First-principles data

1. Al2SiO5 [Pnnm], at 4 GPa: GW (G0W0@HSE06) calculated band gap 8.32 eV [experiment: Al2SiO5 (andalusite, Pnnm) at ambient pressure: band gap = 9.2 eV (300 K, normal-incidence specular reflectance)]
2. Cr3B4 [Immm, #71]: r2SCAN meta-GGA volume 7.9 Å³/atom [experiment: volume = 8.20 Å³/atom (diffraction)]